formula & symmetry & case & method & remark & valence band maximum below the vacuum level [eV] & experiment \\
\hline
InGaSe2 & P3m1 & sheet, 1 layer & r2SCAN+D3(BJ) & doubtful & 6.1 & - \\
ordered Cd$_{0.4}$Zn$_{0.6}$S$_{0.6}$Se$_{0.4}$ & R3m & (11$\bar{2}$0) slab, film 6.0 angstroms in thickness & HSE06 hybrid DFT & - & 6.6 & - \\
delta-rubidium lead triiodide & - & (010) slab, film 9.5 angstroms in thickness & DFT (PBEsol) & - & 5.7 & - \\
GaAl$_{2}$P$_{3}$ & Imm2 & (100) slab, film 5.8 angstroms in thickness & BLYP+D3(BJ) & - & 5.1 & - \\
MgPbSeTe & R3m & (11$\bar{2}$0) slab, film 8.5 angstroms in thickness & r2SCAN meta-GGA & - & 5.3 & - \\
Ga$_{3}$PAs$_{2}$ & P3m1 & (11$\bar{2}$0) slab, film 7.9 angstroms in thickness & PBE0@PBE & - & 5.8 & - \\
BN & F-43m & (110) surface, 5.1 Å film & revTPSS & - & 6.5 & - \\
rhombohedral Sb2Se3 & R-3m & sheet, 2 layers & r2SCAN+rVV10 & - & 5.4 & Sb2Se3 (orthorhombic, Pbnm setting, Pnma): ionisation energy = 5.13 eV ((100) face, XPS valence band edge and secondary electron cut-off) \\
wurtzite GaN & P63mc & (10-10) surface, 11.0 Å film & DFT (PBEsol) & - & 5.7 & GaN (P63mc): ionisation energy = 7.5 eV (p-type; sum of electron affinity and band gap) \\
Sr$_{3}$As$_{4}$ & Fdd2 & (010) slab, film 13.3 angstroms in thickness & PBE+D3(BJ) & - & 3.4 & - \\
HfSnS$_{4}$ & Imma & (110) slab, film 7.7 angstroms in thickness & r2SCAN meta-GGA & - & 6.4 & - \\
wurtzite Si$_{0.5}$Ge$_{0.5}$ & - & (11$\bar{2}$0) slab, d$_{slab}$ = 5.9 Å, hydrogen termination & HSE06@PBE & - & 5.5 & - \\